Calculated properties

formula, symmetry, functional, result, experimental value
GaVMoO7, Ama2, PBE, volume 18.2 Å³ per atom, -
Co3O2(BO3), P2/m, r²SCAN+U, largest atomic moment 2.58 μB; magnetisation 0.42 T; lead of parallel spins over the best other order -14 meV per magnetic atom, "Co3O2(BO3) (Pbam): ordered moment = 3.8 μB (for Co, the largest of four cobalt sites, at a low temperature, by neutron diffraction)"
Pu2RuSi3, No. 69, r²SCAN, largest atomic moment 4.75 μB; magnetisation 0.00 T; size of the spin polarisation at Fermi level 0.0 %; lead of parallel spins over the best other order -39 meV per magnetic atom, -
Cs2LiMn3F12, R-3m, r²SCAN, largest atomic moment 3.20 μB, -
TlAlSe2, No. 15, PBE, volume 30.2 Å³ per atom, -
ScNbO4, No. 12, HSE06, calculated band gap 4.81 eV, "ScNbO4 (monoclinic wolframite-type, P2/c): band gap = 4.8 eV (powder, UV-vis diffuse reflectance)"
MnCu, Pmna, r²SCAN, density 7.63 g/cm³; cohesive energy 3.64 eV/atom; states at Fermi level 0.244 per eV per atom, -
Ag2In2GeS6, No. 9, r²SCAN+rVV10, density 4.67 g/cm³; energy above competing phases -3 meV/atom; cohesive energy 3.63 eV/atom, "density = 4.653 g/cm³ (monoclinic, calculated from X-ray cell)"